Calculated properties

[MACE-MPA-0 (machine-learned potential)] tetragonal ordered Hf0.4Zr0.6Se2 (space group I4/mmm, tetragonal): atomic volume = 23.7 Å3/atom
[LDA] CoSnSb2 (space group R3m): atomic volume = 27.0 Å3/atom
[MACE-MPA-0 (machine-learned potential)] rock-salt scandium phosphide: atomic volume = 18.7 Å3/atom; vs measured: volume = 18.74 Å³/atom (diffraction)
[rigid-ion Morse (force field)] trigonal MgZn2O3 (space group P3m1, trigonal), ε_biax = -1.5% in the (10-10) plane: atomic volume = 11.6 Å3/atom
[PET-MAD-S 1.6 (machine-learned potential)] rhombohedral ordered Sn0.375Ge0.0625Si0.5625 (space group R3m, rhombohedral), uniaxial strain ∥ [11-20]: -1.5%: atomic volume = 25.3 Å3/atom
[PBEsol] rhombohedral ordered BeIr2Ga0.5Al0.5 (space group R-3m, rhombohedral), ε_biax = +0.8% in the (0001) plane: atomic volume = 12.4 Å3/atom
[PET-OMat-S (machine-learned potential)] monoclinic TaMo5N6 (space group C2/m, monoclinic): atomic volume = 10.2 Å3/atom
[EAM (force field)] TaWMo3Cu (space group R3m): atomic volume = 16.1 Å3/atom
[PBEsol] Na2MgPbO4 (space group I-4m2), at 3 GPa: atomic volume = 11.6 Å3/atom
[r²SCAN+D4] LiF (space group Fm-3m): atomic volume = 7.8 Å3/atom; vs measured: volume = 8.17 Å³/atom (diffraction)
[MEAM (force field)] palladium, ε_biax = +1% in the (001) plane: atomic volume = 14.8 Å3/atom; vs measured: unstrained Pd (Fm-3m): volume = 14.75 Å³/atom (diffraction)
[PBEsol] Ba3CdF8 (space group Pm), +2.4% uniaxial strain along [100]: atomic volume = 16.7 Å3/atom
[LDA] orthorhombic AlB3As4 (space group Imm2, orthorhombic), at 4.5 gigapascals: atomic volume = 14.7 Å3/atom
[rigid-ion Morse (force field)] CaSrSn2O6 (space group P4/mmm): atomic volume = 13.2 Å3/atom
[RPBE] monoclinic AgLiH2O2 (space group Pm, monoclinic): atomic volume = 12.7 Å3/atom
[optB88-vdW] h-boron nitride (space group P63/mmc, hexagonal), uniaxial strain ∥ [0001]: +2%: atomic volume = 9.2 Å3/atom; vs measured: unstrained BN (P63/mmc): volume = 9.04 Å³/atom (diffraction)
[EAM (force field)] 4H-copper: atomic volume = 11.9 Å3/atom; vs measured: Cu (Fm-3m): volume = 11.60 Å³/atom (diffraction)
[PET-OMAD-S (machine-learned potential)] tetragonal CaCdO2 (space group P4/mmm, tetragonal): atomic volume = 13.2 Å3/atom
[PBE] NiAl7 (space group Cmmm), -1% uniaxial strain along [100]: atomic volume = 15.4 Å3/atom
[rigid-ion Morse (force field)] Mg2ZnO3 (space group P-6m2): atomic volume = 11.1 Å3/atom
[PBEsol] Y2Ti2O3S3 (space group P-4m2): atomic volume = 16.6 Å3/atom
[vdW-DF-C09] orthorhombic Ag4CuNiIn2 (space group Pmm2, orthorhombic): atomic volume = 16.5 Å3/atom
[PBE] orthorhombic Au2Pd2SnSb (space group Pmm2, orthorhombic): atomic volume = 22.4 Å3/atom
[PET-OMat-S (machine-learned potential)] molybdenum, ε_biax = +1.5% in the (001) plane: atomic volume = 16.1 Å3/atom; vs measured: unstrained Mo (Im-3m): volume = 15.58 Å³/atom (diffraction)